- cubic diamond (carbon): PET-OMat-S+D3(BJ) (machine-learned potential) V/N 6 Å3/atom; vs measured: volume 5.67 Å³/atom (313 K, diffraction)
- zinc telluride in P6_422: r2SCAN meta-GGA frequency of the lowest Γ-point optical mode (negative values denote imaginary frequencies) 53.02 cm⁻¹